DFT results

ordered Zr0.5Hf0.5Ge (Pmmn), lattice parameters set to ZrTiGe2 values / PW91 / DOS within ~0.4 eV of E_F 0.392 states/eV per atom
MoSi2-type Hf2Cu, +1.6% (001) biaxial strain, out-of-plane dimension fixed / DFT-r2SCAN / average nearest-neighbor distance ⟨d_NN⟩ 2.860 Å / shortest Cu–X distance (X in the first shell) 2.860 Å / distance from Cu to its farthest first-shell neighbor 3.211 Å
ordered In0.4Al0.6N (R3m), +1% (0001) biaxial strain / PET-MAD-S 1.6+D3(BJ) (machine-learned potential) / V/N 12 Å3/atom
MnFeNi2 (C2/m), +2% uniaxial strain along [100] / rSCAN (remark: not the ground state) / DOS within ~0.2 eV of E_F 0.926 states/eV per atom / Fermi velocity averaged over the Fermi surface 2.969 10⁵ m/s / spin polarization near E_F -67.36 % / maximum atom-resolved spin moment 3.450 μB
Zr3TiFe8 (R3m) / DFT-PBE / net magnetic moment μ 1.0 μ_B/atom
Bi3 Sb1 Te6 (Cm), -1% (100) biaxial strain / PBE+D3(BJ) / strain energy 1.363 meV per atom / mean in-plane stress σ_∥ (positive = tensile) -0.665 GPa
hcp Ru (P63/mmc) / DFT-PBE / DOS within ~0.2 eV of E_F 0.796 states/eV per atom / Fermi velocity averaged over the Fermi surface 6.572 10⁵ m/s / isotropic shear modulus μ (Hill approximation) 196.7 GPa / E_Hill 490.2 GPa / elastic stiffness c11 580.6 GPa / elastic stiffness c12 192.2 GPa; vs expt.: shear modulus 170 GPa (hcp, 298 K, annealed), Young's modulus 430 GPa, C11 576.3 GPa, C12 188 GPa
L21 Ni2MnIn, -2.4% (001) biaxial strain, out-of-plane dimension fixed / DFT-PBEsol / net magnetic moment μ 1.0 μ_B/atom; vs expt.: unstrained Ni2MnIn (Fm-3m): saturation moment per atom 1.143 μB (low-temperature magnetization)
1T-rhodium ditelluride (P-3m1), +1.2% (0001) biaxial strain / PBE+rVV10L / V/N 24 Å3/atom; vs expt.: unstrained RhTe2 (Pa-3): volume 22.27 Å³/atom (diffraction)
In3 Sn1 (Pmmn) / DFT-PBEsol / density 7.437 g/cc / average nearest-neighbor distance ⟨d_NN⟩ 3.254 Å / lattice constant a 5.492 Å / b lattice parameter 6.692 Å / unit-cell parameter c 5.628 Å / average of the 12 shortest interatomic distances from the In site 3.321 Å
ordered AlP0.5As0.5 (R3m) / GFN1-xTB (tight binding) / V/N 21 Å3/atom
PdSn4 (Ccce) / rev-vdW-DF2 / V/N 24 Å3/atom; vs expt.: volume 23.55 Å³/atom (diffraction)
face-centered cubic platinum / DFT-PBE / V/N 16 Å3/atom; vs expt.: volume 15.08 Å³/atom (diffraction)
rock-salt germanium monoselenide (Fm-3m) / DFT-PBEsol / bulk modulus B_0 68 GPa; vs expt.: GeSe (Pnma): bulk modulus 37.9 GPa
Ge2Ga2Te5 (P-3m1), on the lattice of Ge2Sb2Te5 / DFT (LDA) (remark: without LO-TO splitting) / highest-frequency Γ mode without LO–TO splitting 174 1/cm
ordered Sn0.25Ge0.25Si0.5O2 (P2/m), +0.75% (001) biaxial strain / DFT-PBEsol / V/N 9 Å3/atom